Computed values

| formula | space group | system | theory | remark | calculated VBM–CBM gap [eV] | experiment |
|---|---|---|---|---|---|---|
| ScAuAg | - | (110)-oriented film, ≈7 Å thick, Ag → Cu substitution at the outermost Ag sites | HISS | - | 0.00 | - |
| CrB-type YGe | - | (100) slab, 8.5 Å thin film | optPBE-vdW | - | 0.00 | bulk YGe (Cmcm): band gap = 0 eV (metallic, no gap) |
| monoclinic Li2Ba2ZrS5 | C2/m | (010) slab, 8.0 Å thin film | r²SCAN | - | 2.38 | - |
| L10 NiFe | P4/mmm | (110) slab, 8.7 Å thin film | optB86b-vdW | - | 0.00 | - |
| tetragonal YScN2 | I4_1/amd | - | GGA-PBEsol | - | 0.00 | - |
| tetragonal Rh4Ni | I4/mmm | (001) slab, 18.2 Å thin film | HSE12s | - | 0.00 | - |
| tetragonal TiV5Mn4 | P4/mmm | (101) slab, 11.2 Å thin film | HSE | - | 0.00 | - |
| monoclinic Ru2SiGe | P2_1 | - | GGA-PBEsol | - | 0.15 | RuSi0.5Ge0.5 (alloy, P213): band gap = 0.2 eV (electrical transport) |
| monoclinic Sn5SSe4 | C2/m | (100) slab, 6.0 Å thin film | MS-PBEl | - | 0.74 | - |
| monoclinic Sc2Sb2S3Te3 | Pm | - | rev-vdW-DF2 | doubtful: the gap is so narrow that the bands may be crossed or inverted | 0.11 | - |
| tetragonal Ba4PBiO | I4mm | (100) slab, 5.1 Å thin film | HSE | - | 0.91 | - |
| orthorhombic AgInSbS4 | Imma | - | GGA-PBEsol | - | 0.00 | - |
| rhombohedral RbLi2InCl6 | R-3 | - | HSE | - | 5.41 | - |
| orthorhombic LiRuO3 | Pnma | (001) slab, 10.0 Å thin film | HSEsol | doubtful | 0.41 | - |
| Ta2V2Si4As3P | I4mm | - | GGA-PBEsol | - | 0.00 | - |
| tetragonal ScZrIn | I4mm | (100) slab, 6.6 Å thin film | HSE | - | 0.00 | - |